DFT results

B3LYP gives montebrasite (LiAlPO5H) a calculated least direct gap of 8.16 eV.
HSEsol gives sodium tetrahydridoborate (NaBH4) in P42/nmc a calculated least direct gap of 7.42 eV.
Experimentally, AgAlSe2 (I-42d) has a band gap of 2.55 eV (chalcopyrite). HISS gives chalcopyrite silver aluminium diselenide (on the r2SCAN structure) a calculated least direct gap of 2.79 eV.
Experiment gives AgInTe2 (I-42d) a smallest direct gap of 1.12 eV (300 K, absorption). DFT-r2SCAN gives chalcopyrite silver indium ditelluride a calculated least direct gap of 0.52 eV.
TASK predicts that barium samarium indium selenide (Ba2SmInSe5) in Cmc21 (on the r2SCAN+rVV10 structure) (remark: 4f levels left out) has a calculated least direct gap of 2.16 eV.
As measured, ZrS3 (P21/m) has a smallest direct gap of 2.57 eV (ZrSe3 type, single crystal, E perpendicular to b, optical absorption). PBE0 predicts that zirconium trisulphide (ZrS3) in P21/m has a calculated least direct gap of 2.70 eV.
In the lab, TlSe (I4/mcm) shows a smallest direct gap of 0.99 eV (in the basal plane, polarised optical measurement). LC-ωPBE gives tetragonal thallium monoselenide in I4/mcm (on the r2SCAN+rVV10 structure) a calculated least direct gap of 5.07 eV.
Experiment gives Cs2AgBiBr6 (Fm-3m) a smallest direct gap of 2.5 eV (film, optical absorption). r²SCANh predicts that caesium silver bismuth bromide (Cs2AgBiBr6) in Fm-3m (on the r2SCAN+rVV10 structure) has a calculated least direct gap of 3.26 eV.